Nb3CN2 [Immm], (010) face, slab thickness = 4.4 Å
functional: PBEsol
calculated Eg: 0.00 eV

MoVSTe3 [P3m1], neutral missing Te atom (Va_{Te}) (site 1 of 3), 24-atom cell, μi = μi(pure element)
functional: rVV10
defect formation energy: 1.16 eV

Pd3PtGe4 [Cmc21]
functional: LAK
D(E) averaged from about 0.4 eV below to about 0.4 eV above EF: 0.263 states/eV per atom

ZrPbBr6 [P312], isolated sheet, 3-layer stack
functional: HSE06@PBE
VBM depth below vacuum: 7.46 eV

SiGe [P3m1], neutral missing Si atom (VSi), 36-atom supercell, Si-rich conditions
functional: LDA
remark: doubtful
defect formation energy: 2.32 eV

AgAuNa6O4 [Cmmm]
functional: MACE-MPA-0 (machine-learned potential)
mean atomic volume: 18.6 Å³ per atom

AlB2-type yttrium diboride, substitutional S on the B site (SB), 1/16 substitution
functional: r²SCAN
D(E) averaged from about 0.4 eV below to about 0.4 eV above EF: 0.264 states/eV per atom

rhombohedral graphite (C) [R-3m], sheet, 1 layer
functional: rev-vdW-DF2
energy of cleavage: 0.36 J m⁻²

MgHg2Te3 [I-4m2]
functional: PBEsol
mean atomic volume: 34.2 Å³ per atom

Cd3SSeTe [Imm2], (100) face, slab thickness = 8.9 Å
functional: HSE06
E_vac − E_CBM: 3.98 eV

β-H2NiO2, neutral missing O atom (VO), 45-atom cell, μi = μi(pure element)
functional: rev-vdW-DF2
defect formation energy: 3.34 eV

YLaGeI2 [R3m], isolated sheet, 1-layer
functional: LDA
remark: doubtful
E_vac − E_CBM: 4.67 eV

Ti2CaBaO6 [Amm2], substitutional Pb on the Ba site (PbBa), 1/4 substitution
functional: HSE06
calculated widest gap in the density of states around EF: 3.745 eV
calculated gap between the highest occupied and lowest unoccupied levels: 3.745 eV

MgSiO3 (magnesium metasilicate) [C2/m], (100) face, slab thickness = 5.2 Å
functional: HSE06@PBE
calculated lowest direct bandgap: 4.603 eV
experiment: bulk MgSiO3 (enstatite, Pbca): band gap 8.8 eV (300 K, normal-incidence specular reflectance)

wurtzite AlN [P63mc], neutral Al vacancy, 36-atom cell, Al-rich
functional: PBE
defect formation energy: 9.11 eV

SnGe2Se3 [P3m1], (11-20) face, slab thickness = 4.0 Å
functional: HSE06
calculated Eg: 1.55 eV

Ni2Rh3 [C2/m], (100) face, slab thickness = 3.8 Å
functional: PBE
vacuum work function: 4.82 eV

Li2CN2 (lithium cyanamide) [I4/mmm], (100) face, slab thickness = 5.6 Å
functional: PBE0@PBE
calculated lowest direct bandgap: 5.173 eV

CoNiSi [F-43m], Mn substituting for Ni, 1 in 8
functional: PBEsol
remark: doubtful
net spin magnetization integrated over the cell: 9.789 μB

CdMnTe2 [Cmmm]
functional: LDA
remark: doubtful
highest spin magnetic moment among all atomic sites: 4.550 μB

zinc-blende boron phosphide [F-43m], (110) face, slab thickness = 4.8 Å
functional: LDA (VWN)
remark: doubtful: it includes the strain energy of another functional's geometry
specific surface energy: 2.42 J m⁻²

PtCuAsS2 [Cmc21], Sb substituting for Pt, 1 in 6
functional: optB86b-vdW
remark: doubtful: it includes the strain energy of another functional's geometry
substitution energy E_sub: 1.86 eV

VGe3 [Pm-3n], neutral missing Ge atom (Va_{Ge}), 32-atom supercell, Ge-rich conditions
functional: LDA
remark: doubtful: it includes the strain energy of another functional's geometry
defect formation energy: -0.38 eV

wurtzite silver bromide [P63mc]
functional: LDA
mean atomic volume: 28.1 Å³ per atom
experiment: AgBr (Fm-3m): volume 24.07 Å³/atom (diffraction)

NiAs-type SnPt, (10-10) face, slab thickness = 14.3 Å
functional: r²SCAN
vacuum work function: 4.44 eV

PtFe3Ni4 [I4/mmm]
functional: MACE-MPA-0 (machine-learned potential)
B0: 206 GPa

GaIn5As2P4 [P1]
functional: r²SCAN
mean atomic volume: 25.6 Å³ per atom

RuB2-type osmium diboride
functional: PBEsol
mean atomic volume: 9.1 Å³ per atom
experiment: volume 9.14 Å³/atom (diffraction)

WTi [Cmmm], (100) face, slab thickness = 9.4 Å
functional: r²SCAN
D(E) averaged from about 0.2 eV below to about 0.2 eV above EF: 1.345 states/eV per atom

Pb3SiC2 [P3m1], isolated sheet, 1-layer
functional: rev-vdW-DF2
remark: doubtful
vacuum work function: 4.67 eV

InCu2ScO4 [P-3m1]
functional: LDA
calculated widest gap in the density of states around EF: 0.901 eV
calculated gap between the highest occupied and lowest unoccupied levels: 0.901 eV

MoW3SSe7 [P3m1], neutral missing W atom (VW) (site 3 of 3), 36-atom cell, μi = μi(pure element)
functional: rev-vdW-DF2
remark: doubtful: it includes the strain energy of another functional's geometry
defect formation energy: 4.90 eV